Computed values

Within r²SCAN, rock-salt indium nitride is found to have a polycrystalline longitudinal sound velocity of 6.269 km s⁻¹, a polycrystalline transverse sound velocity of 3.599 km s⁻¹ and a Debye characteristic temperature from elastic data of 510.6 K. Experimentally, InN (P63mc) has a Debye temperature of 660 K (calorimetric, fit over narrow temperature range, heat capacity Debye fit).
Within r²SCAN, cubic CaGeO3 perovskite in Pm-3m is found to have a polycrystalline longitudinal sound velocity of 8.688 km s⁻¹, a polycrystalline transverse sound velocity of 5.151 km s⁻¹ and a Debye characteristic temperature from elastic data of 778.0 K. In the lab, CaGeO3 (perovskite, Pnma) shows a longitudinal speed of sound of 8.15 km/s (isotropic aggregate) and a transverse speed of sound of 4.59 km/s (isotropic aggregate).
TaMn2Si in Fm-3m was studied in SevenNet-0 (machine-learned potential), where its polycrystalline longitudinal sound velocity equals 5.235 km s⁻¹, its polycrystalline transverse sound velocity equals 2.080 km s⁻¹ and its Debye characteristic temperature from elastic data equals 301.3 K.
VMo in Fd-3m was studied in PET-OMAD-S (machine-learned potential), where its polycrystalline longitudinal sound velocity equals 5.804 km s⁻¹, its polycrystalline transverse sound velocity equals 2.564 km s⁻¹ and its Debye characteristic temperature from elastic data equals 356.7 K.
Within PET-OMAD-S+D3(BJ) (machine-learned potential), Cs2GeBr6 in Fm-3m is found to have a polycrystalline longitudinal sound velocity of 2.507 km s⁻¹, a polycrystalline transverse sound velocity of 1.434 km s⁻¹ and a Debye characteristic temperature from elastic data of 151.8 K.
Within GGA-PBEsol, Fr2Cs2CuBr3 in Cmmm is found to have a polycrystalline longitudinal sound velocity of 1.993 km s⁻¹, a polycrystalline transverse sound velocity of 1.067 km s⁻¹ and a Debye characteristic temperature from elastic data of 97.85 K.
Within EAM (force field), NiAl12 in Im-3 is found to have a polycrystalline longitudinal sound velocity of 6.616 km s⁻¹, a polycrystalline transverse sound velocity of 3.056 km s⁻¹ and a Debye characteristic temperature from elastic data of 393.8 K.
Within PBEsol0, MgS (magnesium sulfide) in F-43m is found to have a polycrystalline longitudinal sound velocity of 6.506 km s⁻¹, a polycrystalline transverse sound velocity of 3.087 km s⁻¹ and a Debye characteristic temperature from elastic data of 367.7 K.
Within GGA-PBEsol, ordered Sr0.5Ca0.5PtAl3 in Amm2 is found to have a polycrystalline longitudinal sound velocity of 4.777 km s⁻¹, a polycrystalline transverse sound velocity of 2.493 km s⁻¹ and a Debye characteristic temperature from elastic data of 306.3 K.
Within MACE-MPA-0 (machine-learned potential), ordered SnGe0.5Si1.5N4 in Cc is found to have a polycrystalline longitudinal sound velocity of 7.278 km s⁻¹, a polycrystalline transverse sound velocity of 3.806 km s⁻¹ and a Debye characteristic temperature from elastic data of 539.1 K.
zinc-blende cadmium sulfide was studied in r²SCAN, where its polycrystalline longitudinal sound velocity equals 4.199 km s⁻¹, its polycrystalline transverse sound velocity equals 1.901 km s⁻¹ and its Debye characteristic temperature from elastic data equals 217.2 K. Measurements on CdS (P63mc) find a longitudinal speed of sound of 4.5 km/s (300 K), a transverse speed of sound of 1.8 km/s (300 K) and a Debye temperature of 219 K.
Within SevenNet-l3i5 (machine-learned potential), MgYNiCu in F-43m is found to have a polycrystalline longitudinal sound velocity of 4.395 km s⁻¹, a polycrystalline transverse sound velocity of 2.030 km s⁻¹ and a Debye characteristic temperature from elastic data of 262.1 K.
Within r²SCAN, FePtNi4 in P2/m is found to have a polycrystalline longitudinal sound velocity of 5.524 km s⁻¹, a polycrystalline transverse sound velocity of 2.952 km s⁻¹ and a Debye characteristic temperature from elastic data of 432.7 K.
ordered AlAs0.4P0.4Sb0.2 in Imm2 was studied in MACE-MPA-0 (machine-learned potential), where its polycrystalline longitudinal sound velocity equals 6.285 km s⁻¹, its polycrystalline transverse sound velocity equals 3.366 km s⁻¹ and its Debye characteristic temperature from elastic data equals 392.3 K.
Within HSE, Pt7ZnCu in P312 is found to have a polycrystalline longitudinal sound velocity of 4.295 km s⁻¹, a polycrystalline transverse sound velocity of 2.046 km s⁻¹ and a Debye characteristic temperature from elastic data of 280.1 K.
Within GGA-PBEsol, changchengite (IrBiS) is found to have a polycrystalline longitudinal sound velocity of 4.491 km s⁻¹, a polycrystalline transverse sound velocity of 2.516 km s⁻¹ and a Debye characteristic temperature from elastic data of 311.2 K.
Within GGA-PBEsol, KCl (potassium chloride) is found to have a polycrystalline longitudinal sound velocity of 3.995 km s⁻¹, a polycrystalline transverse sound velocity of 2.228 km s⁻¹ and a Debye characteristic temperature from elastic data of 237.3 K. When KCl (Fm-3m) is measured, the longitudinal speed of sound is 3.93 km/s (from the elastic moduli and density), the transverse speed of sound is 2.19 km/s (300 K, isotropic average from single-crystal constants) and the Debye temperature is 227 K (from elastic constants at ordinary temperatures).
ordered Sn0.6Si0.2Ge0.2 in Imm2 was studied in PET-OMAD-S (machine-learned potential), where its polycrystalline longitudinal sound velocity equals 3.883 km s⁻¹, its polycrystalline transverse sound velocity equals 2.062 km s⁻¹ and its Debye characteristic temperature from elastic data equals 224.2 K.
ordered Sn0.5Si0.4Ge0.1 in Cm was studied in SevenNet-0 (machine-learned potential), where its polycrystalline longitudinal sound velocity equals 3.994 km s⁻¹, its polycrystalline transverse sound velocity equals 1.839 km s⁻¹ and its Debye characteristic temperature from elastic data equals 204.1 K.
MnSnSb2O8 in Cmmm was studied in GGA-PBEsol (remark: not the ground state), where its polycrystalline longitudinal sound velocity equals 6.442 km s⁻¹, its polycrystalline transverse sound velocity equals 3.303 km s⁻¹ and its Debye characteristic temperature from elastic data equals 482.2 K.
Within GGA-PBEsol, Mn2AlSi in P4/mmm is found to have a polycrystalline longitudinal sound velocity of 7.127 km s⁻¹, a polycrystalline transverse sound velocity of 3.639 km s⁻¹ and a Debye characteristic temperature from elastic data of 537.4 K.
Within GGA-PBEsol, NaAg3ZrSe2S2 in Cmm2 is found to have a polycrystalline longitudinal sound velocity of 3.342 km s⁻¹, a polycrystalline transverse sound velocity of 1.628 km s⁻¹ and a Debye characteristic temperature from elastic data of 185.2 K.
FeCo2Pt in I-4m2 was studied in GGA-PBEsol, where its polycrystalline longitudinal sound velocity equals 5.374 km s⁻¹, its polycrystalline transverse sound velocity equals 2.846 km s⁻¹ and its Debye characteristic temperature from elastic data equals 414.4 K.
Cs2PdH6 in Fm-3m was studied in r²SCAN, where its polycrystalline longitudinal sound velocity equals 2.431 km s⁻¹, its polycrystalline transverse sound velocity equals 1.248 km s⁻¹ and its Debye characteristic temperature from elastic data equals 152.6 K.